Relaxed structures from a DFT study of interstitial Mn in HfSiO4 (I41/amd)

They can include metastable forms and reference structures, such as a clean host or a free molecule. Learned potentials proposed many of the starting structures, and made any amorphous part.

A periodic cell (Hf42MnO168Si42, charge -3), relaxed in r2SCAN:
253
Lattice="-13.1625 0 5.9708 -6.5812 -13.1625 0 3.2906 3.2906 14.927" pbc="T T T"
O -4.499 -8.203 0.306
Si -3.292 -4.94 0.753
O -6.892 -12.784 1.094
O -6.584 -10.296 1.204
O -9.848 -12.734 1.816
O -3.288 -6.153 1.832
O -3.296 -3.721 1.831
Si -6.581 -4.937 2.237
Hf -3.284 -1.639 2.236
Si -6.277 -11.533 2.332
O -7.799 -8.19 2.661
O -5.367 -8.199 2.683
O -1.23 -1.666 2.669
O -5.364 -1.634 2.653
O -7.697 -11.572 3.342
O -11.901 -11.514 3.309
O -7.798 -4.916 3.319
O -5.365 -4.917 3.318
O -5.439 -10.837 3.626
Hf -9.785 -11.517 3.72
Hf -9.867 -4.913 3.739
Hf -3.294 -4.948 3.725
Si -6.58 -1.631 3.732
Si -6.596 -8.193 3.754
O -3.297 -2.866 4.15
O -9.88 -2.836 4.15
O -3.284 -0.431 4.142
O -9.847 -9.429 4.154
O -9.872 -6.994 4.159
O -3.288 -6.998 4.165
O -13.183 -9.435 4.802
O -13.159 -7.004 4.806
O -6.564 -6.945 4.806
O -6.572 -2.848 4.808
O -6.586 -0.421 4.814
O 0.033 -0.405 4.832
O -6.783 -9.305 4.931
Hf -13.25 -11.515 5.238
Hf -6.594 -11.423 5.237
Si -9.879 -8.214 5.234
Hf -13.166 -4.938 5.234
Hf -6.574 -4.908 5.227
Si -9.87 -1.601 5.227
Si -3.292 -1.645 5.221
O -15.337 -11.57 5.614
O -11.133 -11.514 5.648
O -8.69 -11.5 5.645
O -11.084 -4.925 5.644
O -8.653 -4.926 5.642
O -4.503 -4.925 5.642
O -2.067 -4.927 5.641
O -15.229 -8.195 6.3
O -11.11 -8.234 6.298
O -4.513 -8.245 6.291
O -11.091 -1.666 6.31
O -8.638 -1.664 6.286
O -4.505 -1.639 6.304
O -2.074 -1.642 6.301
O -8.696 -8.166 6.351
Si -16.757 -11.532 6.621
Si -9.918 -11.51 6.713
Hf -13.177 -8.233 6.718
Hf -6.604 -8.19 6.734
Si -9.867 -4.935 6.725
Si -3.285 -4.932 6.718
Hf -13.219 -1.65 6.667
Hf -6.586 -1.624 6.723
O -13.213 -10.298 7.127
O -13.154 -6.164 7.139
O -6.581 -6.125 7.138
O -13.183 -3.747 7.113
O -6.564 -3.702 7.135
O -6.603 0.431 7.144
O -6.604 -10.274 7.165
O -0.039 0.428 7.167
Mn -11.514 0.128 7.465
O -16.448 -10.296 7.75
O -9.89 -10.295 7.802
O -9.886 -6.156 7.802
O -3.291 -6.15 7.795
O -9.843 -3.744 7.821
O -3.284 -3.717 7.798
O -3.3 0.434 7.799
O -9.554 0.378 7.859
Si -13.218 -11.508 8.221
Si -6.604 -11.508 8.22
Hf -16.457 -8.286 8.211
Hf -9.881 -8.224 8.217
Hf -3.293 -8.239 8.2
Si -13.164 -4.939 8.209
Si -6.572 -4.913 8.218
Hf -3.279 -1.64 8.205
Hf -9.814 -1.648 8.263
O -14.372 -8.207 8.619
O -11.945 -8.227 8.631
O -7.804 -8.204 8.642
O -5.367 -8.205 8.624
O -11.94 -1.666 8.617
O -7.738 -1.681 8.632
O -5.326 -1.638 8.637
O -1.214 -1.64 8.622
O -14.386 -11.477 9.337
O -11.962 -11.505 9.269
O -14.376 -4.932 9.295
O -11.946 -4.926 9.291
O -7.785 -4.928 9.3
O -5.353 -4.921 9.292
O 1.201 1.647 9.29
O -1.236 1.661 9.305
Hf -16.624 -11.572 9.544
Hf -9.902 -11.513 9.704
Si -13.166 -8.212 9.705
Si -6.577 -8.213 9.71
Hf -9.864 -4.935 9.702
Hf -3.279 -4.947 9.712
Si -13.162 -1.602 9.699
Si -6.54 -1.648 9.716
Si 0.002 -1.627 9.698
O -16.389 -9.439 10.1
O -9.866 -9.439 10.123
O -9.865 -7.007 10.123
O -3.28 -7.02 10.106
O -3.272 -2.865 10.122
O -3.284 -0.428 10.118
O -9.848 -2.892 10.163
O -9.877 -0.457 10.158
O -13.153 -9.416 10.797
O -6.585 -9.439 10.773
O -13.161 -6.991 10.781
O -6.573 -6.993 10.783
O -6.552 -2.862 10.797
O -13.152 -2.835 10.777
O -6.563 -0.433 10.793
O -0.006 -0.411 10.775
Hf -13.218 -11.505 11.178
Si -16.446 -8.243 11.185
Si -9.854 -8.223 11.205
Si -3.288 -8.25 11.19
Hf -13.161 -4.91 11.191
Hf -6.57 -4.933 11.207
Si -9.864 -1.661 11.225
Si -3.284 -1.646 11.197
Hf -0.017 1.664 11.192
O -2.06 -4.959 11.621
O -11.086 -4.937 11.614
O -8.646 -4.942 11.615
O -4.494 -4.934 11.599
O -4.524 1.647 11.599
O -2.092 1.648 11.613
O 2.061 1.635 11.589
O -17.701 -11.605 11.674
O -15.214 -11.54 11.661
O -4.521 -8.244 12.226
O -15.237 -8.221 12.284
O -11.076 -8.216 12.274
O -8.64 -8.223 12.286
O -11.076 -1.667 12.308
O -8.643 -1.655 12.3
O -4.5 -1.645 12.277
O -2.069 -1.634 12.276
Hf -13.155 -8.218 12.686
Hf -6.523 -8.213 12.71
Si -3.288 -4.953 12.701
Si -9.865 -4.937 12.689
Hf -13.154 -1.612 12.676
Hf -6.569 -1.631 12.698
Hf -0.002 -1.627 12.688
Si -9.873 1.617 12.682
Si -3.315 1.643 12.685
O -13.154 -10.286 13.107
O -6.6 -10.299 13.096
O -13.161 -6.136 13.097
O -6.579 -6.128 13.098
O -13.162 -3.703 13.093
O -6.571 -3.706 13.111
O -6.573 0.428 13.114
O -0.027 0.438 13.09
O -16.465 -10.314 13.76
O -9.889 -10.299 13.764
O -9.865 -6.152 13.769
O -3.352 -6.146 13.786
O -9.857 -3.723 13.77
O -3.284 -3.709 13.751
O -9.856 0.418 13.797
O -3.308 0.427 13.766
Hf -9.846 -8.225 14.184
Si -13.159 -4.918 14.173
Si -6.568 -4.924 14.188
Hf -3.285 -1.659 14.191
Hf -9.862 -1.644 14.197
Si -0.04 1.648 14.174
Si -6.582 1.654 14.177
Hf -3.126 -8.279 14.33
O -14.372 -8.22 14.584
O -11.932 -8.205 14.576
O -7.782 -8.215 14.618
O -5.359 -8.188 14.55
O -11.939 -1.635 14.602
O -7.788 -1.639 14.608
O -5.36 -1.637 14.601
O -1.218 -1.624 14.6
O -11.934 -4.911 15.242
O -14.376 -4.918 15.251
O -7.788 -4.932 15.264
O -5.364 -4.911 15.275
O -5.367 1.647 15.259
O 1.159 1.609 15.255
O -7.799 1.658 15.254
O -1.254 1.653 15.251
Si -13.148 -8.215 15.657
Si -6.527 -8.218 15.668
Hf -3.278 -4.995 15.678
Hf -9.854 -4.933 15.671
Si -6.572 -1.633 15.686
Hf -9.879 1.645 15.655
Hf -3.305 1.649 15.677
O -16.474 -9.45 16.048
O -9.863 -9.436 16.083
O -9.853 -7.002 16.086
O -9.849 -2.856 16.084
O -3.288 -2.859 16.084
O -9.874 -0.432 16.097
O -3.294 -0.423 16.09
O -13.127 -9.441 16.712
O -13.144 -6.982 16.714
O -13.161 -2.839 16.749
O -6.529 -7.005 16.761
O -6.576 -2.848 16.765
O -6.578 -0.414 16.761
Si -9.826 -8.22 17.172
Hf -13.133 -4.903 17.152
Hf -6.559 -4.933 17.174
Si -9.866 -1.647 17.172
Hf -6.59 1.678 17.17
O -11.042 -4.875 17.533
O -8.666 1.627 17.547
O -8.63 -4.938 17.588
O -4.508 1.656 17.582
O -15.202 -8.308 18.168
O -11.054 -8.209 18.238
O -11.09 -1.655 18.24
O -8.65 -1.648 18.25
Hf -13.15 -8.135 18.642
Si -9.878 1.629 18.63
Si -9.86 -4.928 18.652
O -12.953 -6.019 18.953
O -6.614 2.886 19.05
O -13.178 -3.662 19.08
O -9.893 0.398 19.694
O -9.863 2.833 19.697
Si -13.141 -4.909 20.134
O -14.307 -7.551 20.252
O -11.95 -1.64 20.564

A periodic cell (Hf42MnO168Si42, charge -2, atomic moments summing to 1.1 μB), relaxed in r2SCAN:
253
Lattice="-13.1625 0 5.9708 -6.5812 -13.1625 0 3.2906 3.2906 14.927" pbc="T T T"
O -4.504 -8.223 0.308
Si -3.293 -4.942 0.75
O -6.832 -12.78 1.008
O -6.584 -10.302 1.167
O -9.848 -12.736 1.808
O -3.294 -6.157 1.828
O -3.295 -3.722 1.828
Si -6.581 -4.94 2.237
Hf -3.289 -1.641 2.233
Si -6.273 -11.537 2.284
O -7.797 -8.197 2.654
O -5.365 -8.221 2.679
O -1.225 -1.661 2.651
O -5.366 -1.637 2.656
O -7.676 -11.574 3.307
O -11.906 -11.521 3.312
O -7.798 -4.925 3.319
O -5.366 -4.921 3.318
O -5.375 -10.963 3.602
Hf -9.786 -11.52 3.708
Si -6.594 -8.201 3.747
Hf -9.868 -4.923 3.738
Hf -3.295 -4.944 3.724
Si -6.581 -1.636 3.736
O -9.846 -9.438 4.146
O -3.296 -2.865 4.144
O -9.865 -2.848 4.149
O -3.281 -0.432 4.134
O -9.875 -7.003 4.154
O -3.295 -6.996 4.158
O -13.188 -9.445 4.808
O -13.16 -7.015 4.808
O -6.568 -6.96 4.804
O -6.577 -2.854 4.812
O -6.591 -0.427 4.821
O 0.039 -0.417 4.82
O -6.735 -9.337 4.904
Hf -13.251 -11.521 5.247
Hf -6.579 -11.449 5.219
Si -9.879 -8.225 5.229
Hf -13.167 -4.952 5.228
Hf -6.577 -4.919 5.225
Si -9.867 -1.62 5.23
Si -3.291 -1.644 5.217
O -15.359 -11.575 5.65
O -11.129 -11.521 5.644
O -8.681 -11.508 5.624
O -11.087 -4.934 5.645
O -8.655 -4.939 5.64
O -4.507 -4.925 5.64
O -2.072 -4.93 5.639
O -15.235 -8.203 6.305
O -11.106 -8.244 6.296
O -8.687 -8.185 6.337
O -4.51 -8.238 6.296
O -11.095 -1.704 6.302
O -8.647 -1.658 6.305
O -4.506 -1.639 6.299
O -2.074 -1.642 6.298
Si -16.766 -11.535 6.669
Si -9.905 -11.516 6.7
Hf -13.175 -8.24 6.718
Hf -6.601 -8.206 6.724
Si -9.869 -4.952 6.722
Si -3.289 -4.931 6.716
Hf -13.231 -1.69 6.655
Hf -6.582 -1.633 6.724
O -13.202 -10.304 7.13
O -13.155 -6.176 7.137
O -6.585 -6.135 7.134
O -13.192 -3.764 7.112
O -6.573 -3.708 7.135
O -6.599 -10.283 7.153
O -6.604 0.425 7.151
O -0.025 0.423 7.153
Mn -11.52 0.078 7.459
O -16.452 -10.304 7.791
O -9.877 -10.303 7.793
O -9.887 -6.171 7.799
O -3.295 -6.148 7.793
O -9.838 -3.761 7.821
O -3.286 -3.715 7.795
O -3.288 0.432 7.791
O -9.63 0.383 7.948
Si -13.191 -11.512 8.22
Si -6.592 -11.514 8.211
Hf -16.456 -8.281 8.209
Hf -9.88 -8.236 8.211
Hf -3.295 -8.234 8.203
Si -13.166 -4.955 8.21
Si -6.578 -4.923 8.214
Hf -3.277 -1.639 8.203
Hf -9.805 -1.687 8.274
O -14.373 -8.216 8.621
O -11.946 -8.238 8.63
O -7.806 -8.214 8.636
O -5.37 -8.213 8.619
O -11.938 -1.7 8.625
O -7.741 -1.678 8.64
O -5.328 -1.64 8.634
O -1.213 -1.644 8.621
O -14.359 -11.474 9.34
O -11.945 -11.511 9.275
O -14.379 -4.944 9.293
O -11.947 -4.934 9.289
O -7.79 -4.937 9.299
O -5.359 -4.925 9.287
O 1.212 1.643 9.282
O -1.223 1.654 9.298
Hf -16.496 -11.516 9.681
Hf -9.881 -11.518 9.695
Si -13.165 -8.22 9.706
Si -6.581 -8.22 9.704
Hf -9.869 -4.949 9.705
Hf -3.285 -4.94 9.705
Si -13.167 -1.621 9.697
Si -6.537 -1.648 9.718
Si 0.001 -1.635 9.699
O -16.37 -9.428 10.124
O -9.869 -9.447 10.12
O -9.872 -7.015 10.123
O -3.305 -7.015 10.1
O -3.275 -2.861 10.118
O -3.282 -0.427 10.116
O -9.845 -2.89 10.159
O -9.91 -0.448 10.178
O -13.154 -9.426 10.797
O -6.581 -9.44 10.775
O -13.161 -6.999 10.782
O -6.576 -7.002 10.782
O -6.553 -2.862 10.797
O -13.167 -2.848 10.779
O -6.561 -0.429 10.791
O -0.004 -0.419 10.775
Hf -13.178 -11.507 11.189
Si -16.442 -8.22 11.197
Si -9.866 -8.231 11.202
Si -3.304 -8.242 11.177
Hf -13.165 -4.92 11.193
Hf -6.576 -4.933 11.201
Si -9.872 -1.665 11.232
Si -3.285 -1.644 11.196
Hf -0.009 1.654 11.187
O -15.229 -11.53 11.624
O -2.069 -4.951 11.615
O -11.088 -4.941 11.614
O -8.652 -4.949 11.615
O -4.504 -4.918 11.592
O -4.513 1.645 11.602
O -2.083 1.648 11.61
O 2.064 1.635 11.59
O -17.679 -11.576 11.684
O -15.235 -8.205 12.29
O -11.085 -8.225 12.276
O -8.651 -8.228 12.281
O -4.513 -8.232 12.257
O -11.081 -1.684 12.314
O -8.644 -1.657 12.297
O -4.502 -1.643 12.275
O -2.071 -1.635 12.275
Hf -13.16 -8.219 12.691
Hf -6.562 -8.216 12.697
Si -9.87 -4.943 12.691
Si -3.297 -4.93 12.687
Hf -13.157 -1.623 12.679
Hf -6.572 -1.638 12.698
Hf -0.003 -1.634 12.687
Si -9.859 1.622 12.701
Si -3.302 1.644 12.687
O -13.159 -10.294 13.104
O -6.601 -10.297 13.095
O -13.163 -6.143 13.099
O -6.586 -6.135 13.094
O -13.166 -3.71 13.095
O -6.577 -3.711 13.109
O -6.579 0.431 13.108
O -0.029 0.435 13.086
O -16.438 -10.31 13.767
O -9.885 -10.3 13.765
O -9.873 -6.159 13.77
O -3.373 -6.135 13.762
O -9.858 -3.73 13.773
O -3.284 -3.705 13.754
O -9.838 0.415 13.795
O -3.302 0.428 13.766
Hf -9.864 -8.23 14.192
Hf -3.243 -8.226 14.206
Si -13.162 -4.925 14.175
Si -6.576 -4.929 14.186
Hf -9.864 -1.655 14.198
Hf -3.285 -1.653 14.188
Si -0.044 1.646 14.168
Si -6.581 1.651 14.181
O -5.384 -8.181 14.544
O -14.38 -8.223 14.594
O -11.944 -8.216 14.583
O -7.799 -8.22 14.611
O -11.939 -1.643 14.604
O -7.789 -1.644 14.606
O -5.361 -1.639 14.599
O -1.218 -1.627 14.598
O -11.94 -4.921 15.247
O 1.159 1.61 15.246
O -14.38 -4.926 15.252
O -7.794 -4.94 15.264
O -5.368 -4.917 15.27
O -5.364 1.644 15.259
O -7.796 1.653 15.258
O -1.253 1.651 15.252
Si -13.158 -8.222 15.668
Si -6.552 -8.218 15.666
Hf -3.285 -4.989 15.676
Hf -9.862 -4.942 15.675
Si -6.573 -1.638 15.684
Hf -9.873 1.639 15.661
Hf -3.304 1.648 15.679
O -16.488 -9.451 16.056
O -9.876 -9.439 16.09
O -9.868 -7.01 16.093
O -9.851 -2.865 16.086
O -3.285 -2.863 16.085
O -9.876 -0.439 16.095
O -3.295 -0.426 16.09
O -13.14 -9.446 16.728
O -13.149 -6.991 16.726
O -6.541 -7.008 16.755
O -6.577 -2.854 16.763
O -13.166 -2.848 16.75
O -6.576 -0.42 16.76
Si -9.84 -8.226 17.182
Hf -13.144 -4.916 17.159
Hf -6.566 -4.936 17.171
Si -9.868 -1.654 17.172
Hf -6.587 1.668 17.172
O -11.056 -4.892 17.545
O -8.661 1.609 17.544
O -8.637 -4.948 17.589
O -4.508 1.653 17.584
O -15.227 -8.279 18.166
O -11.091 -1.662 18.241
O -11.064 -8.218 18.258
O -8.652 -1.652 18.25
Si -9.871 1.626 18.626
Hf -13.166 -8.157 18.66
Si -9.865 -4.94 18.654
O -13 -6.047 18.977
O -13.178 -3.673 19.081
O -6.62 2.875 19.062
O -9.899 0.4 19.698
O -9.831 2.843 19.679
Si -13.147 -4.915 20.138
O -14.366 -7.66 20.277
O -11.951 -1.647 20.562

A periodic cell (Hf42MnO168Si42, atomic moments summing to 2.9 μB), relaxed in r2SCAN with forces of up to 0.11 eV/Å left:
253
Lattice="-13.1625 0 5.9708 -6.5812 -13.1625 0 3.2906 3.2906 14.927" pbc="T T T"
O -4.494 -8.24 0.321
Si -3.295 -4.939 0.746
O -6.58 -12.734 1.16
O -6.573 -10.302 1.16
O -9.874 -12.74 1.826
O -3.293 -6.158 1.822
O -3.296 -3.723 1.827
Si -6.579 -11.518 2.239
Si -6.586 -4.944 2.24
Hf -3.297 -1.65 2.239
O -1.222 -1.638 2.647
O -7.79 -8.231 2.652
O -5.359 -8.229 2.651
O -5.371 -1.652 2.657
O -7.795 -11.517 3.318
O -7.802 -4.941 3.321
O -5.369 -4.939 3.319
O -11.938 -11.571 3.361
Hf -9.864 -11.525 3.741
Si -6.576 -8.226 3.73
Hf -9.876 -4.953 3.736
Hf -3.298 -4.939 3.728
Si -6.589 -1.65 3.735
O -9.871 -9.45 4.149
O -3.305 -7.011 4.136
O -3.293 -2.866 4.147
O -3.292 -0.433 4.145
O -9.857 -7.014 4.155
O -9.875 -2.879 4.154
O -13.151 -9.443 4.801
O -6.583 -9.442 4.809
O -13.164 -7.003 4.825
O -6.585 -7.01 4.809
O -6.588 -2.866 4.814
O -6.597 -0.434 4.816
O -0.006 -0.421 4.808
Hf -13.161 -11.518 5.233
Hf -6.584 -11.511 5.223
Si -9.874 -8.234 5.228
Hf -13.168 -4.931 5.228
Hf -6.587 -4.937 5.224
Si -9.875 -1.663 5.236
Si -3.296 -1.648 5.224
O -17.667 -11.521 5.638
O -15.235 -11.523 5.634
O -8.656 -11.517 5.641
O -2.083 -4.955 5.631
O -11.091 -4.945 5.643
O -8.66 -4.942 5.644
O -4.514 -4.937 5.635
O -11.089 -11.516 5.652
O -15.23 -8.238 6.298
O -11.092 -8.23 6.306
O -8.66 -8.232 6.309
O -4.524 -8.225 6.297
O -11.093 -1.659 6.311
O -8.659 -1.663 6.315
O -4.513 -1.647 6.303
O -2.082 -1.635 6.303
Si -16.449 -11.522 6.717
Si -9.871 -11.516 6.725
Hf -13.163 -8.224 6.713
Hf -6.598 -8.224 6.714
Si -9.876 -4.942 6.723
Si -3.298 -4.938 6.713
Hf -13.169 -1.644 6.718
Hf -6.585 -1.649 6.72
O -13.166 -10.3 7.131
O -6.589 -10.292 7.13
O -13.166 -6.152 7.136
O -6.587 -6.154 7.13
O -13.165 -3.719 7.133
O -6.583 -3.722 7.13
O -6.584 0.428 7.131
O -0.005 0.441 7.129
O -16.449 -10.306 7.795
O -9.873 -10.3 7.805
O -9.877 -6.158 7.804
O -3.303 -6.154 7.794
O -9.878 -3.725 7.802
O -3.293 -3.721 7.792
O -9.87 0.424 7.795
O -3.292 0.429 7.802
Si -13.165 -11.517 8.21
Si -6.588 -11.507 8.211
Hf -16.454 -8.23 8.2
Hf -9.884 -8.228 8.214
Hf -3.336 -8.226 8.196
Si -13.165 -4.935 8.212
Si -6.588 -4.937 8.209
Hf -9.877 -1.65 8.216
Hf -3.294 -1.645 8.21
O -14.385 -8.225 8.624
O -11.956 -8.224 8.626
O -7.818 -8.225 8.629
O -5.389 -8.227 8.621
O -11.95 -1.635 8.619
O -7.801 -1.647 8.624
O -5.368 -1.649 8.621
O -1.222 -1.638 8.622
O -18.526 -11.516 9.288
O -14.381 -11.518 9.289
O -11.95 -11.515 9.291
O -14.384 -4.937 9.289
O -11.95 -4.937 9.294
O -7.804 -4.939 9.287
O -5.372 -4.938 9.289
O -1.224 1.654 9.29
O 1.209 1.657 9.29
Hf -16.457 -11.52 9.701
Si -13.171 -8.222 9.705
Si -6.602 -8.226 9.705
Hf -9.875 -4.933 9.707
Hf -3.302 -4.935 9.707
Si -13.167 -1.635 9.695
Si -6.584 -1.65 9.7
Si -0.006 -1.633 9.703
Hf -3.295 1.644 9.707
O -16.462 -9.445 10.11
O -9.894 -9.44 10.126
O -9.892 -7.007 10.125
O -3.307 -7.01 10.114
O -9.874 -2.86 10.118
O -3.294 -2.862 10.113
O -9.878 -0.427 10.113
O -3.296 -0.43 10.117
O -13.171 -9.442 10.783
O -6.594 -9.441 10.784
O -13.171 -7.01 10.792
O -6.592 -7.009 10.78
O -13.165 -2.855 10.762
O -6.587 -2.865 10.78
O -6.582 -0.433 10.779
O 0 -0.413 10.777
Si -16.471 -8.226 11.184
Si -9.894 -8.222 11.205
Si -3.305 -8.223 11.197
Hf -13.169 -4.927 11.179
Hf -6.58 -4.937 11.195
Si -9.876 -1.641 11.195
Si -3.296 -1.647 11.195
Hf -6.588 1.634 11.194
Hf -0.005 1.647 11.197
O -17.677 -11.515 11.604
O -15.244 -11.519 11.604
O -11.092 -4.911 11.624
O -8.654 -4.939 11.598
O -4.508 -4.937 11.608
O -2.078 -4.942 11.598
O -4.514 1.635 11.608
O -2.082 1.639 11.607
O 2.065 1.659 11.614
O -15.254 -8.221 12.259
O -11.104 -8.218 12.297
O -8.665 -8.227 12.273
O -4.518 -8.226 12.277
O -4.513 -1.653 12.273
O -11.094 -1.643 12.273
O -8.655 -1.628 12.269
O -2.082 -1.64 12.278
Si -16.461 -11.513 12.683
Hf -13.194 -8.251 12.671
Hf -6.582 -8.23 12.688
Si -9.86 -4.919 12.691
Si -3.285 -4.941 12.683
Hf -6.584 -1.655 12.687
Hf -13.172 -1.622 12.674
Hf -0.007 -1.642 12.69
Si -3.298 1.629 12.687
O -13.252 -3.694 13.033
O -13.185 -10.325 13.086
O -6.585 -10.304 13.101
O -6.563 -6.159 13.094
O -13.143 -6.144 13.135
O -6.567 -3.728 13.099
O -6.583 0.414 13.097
O -0.009 0.429 13.101
O -9.803 -3.685 13.747
O -16.472 -10.296 13.759
O -9.879 -10.325 13.77
O -3.279 -6.158 13.762
O -9.859 -6.136 13.77
O -3.277 -3.725 13.762
O -9.88 0.436 13.763
O -3.297 0.412 13.766
Si -13.212 -4.861 14.146
Hf -9.842 -8.254 14.175
Hf -3.293 -8.226 14.184
Si -6.537 -4.946 14.177
Hf -3.294 -1.657 14.18
Hf -9.877 -1.628 14.185
Si -6.591 1.627 14.179
Si -0.008 1.643 14.182
O -12.027 -8.432 14.621
O -14.448 -8.291 14.564
O -7.776 -8.252 14.574
O -5.355 -8.227 14.599
O -5.365 -1.66 14.594
O -11.959 -1.638 14.585
O -7.797 -1.645 14.592
O -1.22 -1.649 14.593
O -11.965 -4.634 15.181
O -7.723 -4.952 15.275
O -14.393 -4.929 15.254
O -5.319 -4.945 15.251
O -7.81 1.633 15.255
O -5.376 1.625 15.261
O -1.223 1.638 15.262
O 1.209 1.643 15.261
Mn -11.58 -6.576 15.507
Si -13.296 -8.375 15.681
Si -6.575 -8.235 15.673
Hf -3.271 -4.94 15.67
Hf -9.775 -4.834 15.69
Si -6.582 -1.663 15.671
Hf -3.301 1.628 15.671
Hf -9.881 1.661 15.671
O -9.864 -9.462 16.088
O -16.471 -9.439 16.088
O -9.687 -7.025 16.137
O -3.286 -2.869 16.088
O -9.876 -2.78 16.08
O -9.881 -0.382 16.093
O -3.296 -0.438 16.088
O -13.293 -7.101 16.735
O -13.241 -9.523 16.798
O -6.579 -7.024 16.759
O -6.577 -2.873 16.755
O -13.201 -2.829 16.777
O -6.589 -0.451 16.755
Hf -13.163 -4.91 17.146
Si -9.835 -8.268 17.186
Hf -6.562 -4.945 17.165
Si -9.879 -1.593 17.175
Hf -6.593 1.594 17.184
O -11.071 -4.909 17.579
O -8.622 -4.879 17.609
O -8.663 1.639 17.587
O -4.516 1.634 17.582
O -11.093 -8.224 18.221
O -15.256 -8.238 18.256
O -11.094 -1.619 18.255
O -8.66 -1.624 18.253
Hf -13.18 -8.251 18.68
Si -9.86 -4.92 18.662
Si -9.881 1.648 18.663
O -13.145 -6.163 19.051
O -13.151 -3.721 19.071
O -6.579 2.845 19.093
O -9.88 0.434 19.746
O -9.877 2.863 19.744
Si -13.149 -4.949 20.136
O -11.948 -1.645 20.569
